First-principles data

1. HfBa$_2$Se$_4$ [P2$_1$/m], neutral vacant selenium site (Va$_{Se}$) (site 1 of 3), 28 atoms per supercell: ωB97X calculated gap between filled and empty levels 5.394 eV
2. Mg$_2$SiO$_4$ [P$\bar{3}$m1]: r2SCAN-L volume 10.4 Å³/atom [measured: Mg2SiO4 (Pnma): volume = 10.37 Å³/atom (298 K, diffraction)]
3. MnAg$_2$F$_5$ [C2/c], substitutional mercury on the silver site (Hg$_{Ag}$), sublattice concentration 1/8: MS0 net spin moment of the cell 1 μB, largest spin moment on one atom 3.684 μB
4. Zn$_2$Ir$_2$B [P4/mbm], (100) surface plane, 8.5 Å slab: r2SCAN surface energy 2.47 J/m2
5. Au$_4$Pd$_4$Ba$_3$ [I$\bar{4}$2m]: r2SCAN+SOC density of states within about 0.4 eV of the Fermi level 0.249 states/eV per atom
6. Gd$_2$Ge$_2$O$_7$ [P1], substitutional tin on the germanium site (Sn$_{Ge}$) (site 4 of 4), sublattice concentration 1/8: r2SCAN substitution energy 1.25 eV
7. Zr$_4$Mg$_3$ [P6$_3$/m]: PET-OMAD-S (machine-learned potential) lowest optical phonon at the zone centre (negative if imaginary) 81.31 cm⁻¹
8. TiGeO$_4$ [I4$_1$md], substitutional gallium on the germanium site (Ga$_{Ge}$), sublattice concentration 1/8: PBEsol calculated widest gap near the Fermi level 1.452 eV, calculated gap between filled and empty levels 0.000 eV
9. Mg6In2N [Fm-3m]: PBEsol (remark: without LO-TO splitting) highest zone-center phonon 428 cm-1
10. AuY$_5$Se$_4$ [I4/m], (100) surface plane, 9.0 Å slab: r2SCAN density of states within about 0.2 eV of the Fermi level 0.575 states/eV per atom
11. chalcopyrite CuBSe$_2$, substitutional bismuth on the copper site (Bi$_{Cu}$), sublattice concentration 1/10: PET-OMat-S (machine-learned potential) substitution energy 3.41 eV
12. ZnPdRhFe [F$\bar{4}$3m], (110) surface plane, 4.2 Å slab: PBEsol density of states within about 0.2 eV of the Fermi level 0.753 states/eV per atom, spin polarisation near the Fermi level -54.73 %, largest spin moment on one atom 3.240 μB
13. Bi$_2$CaO$_6$ [P$\bar{3}$1m], (11$\bar{2}$0) surface plane, 11.1 Å slab: TPSS ionization potential 7.15 eV
14. ZnNi$_6$Mn [P4/mmm], substitutional indium on the zinc site (In$_{Zn}$), sublattice concentration 1/4: r2SCAN density of states within about 0.4 eV of the Fermi level 0.696 states/eV per atom, spin polarisation near the Fermi level -41.93 %, net spin moment of the cell 26.48 μB, largest spin moment on one atom 3.620 μB
15. MgNbPd6 [P4/mmm]: PBEsol density of states within about 0.4 eV of the Fermi level 0.543 states/eV per atom
16. Rh3PtGa2 [P2/m]: SCAN density of states within about 0.4 eV of the Fermi level 0.647 states/eV per atom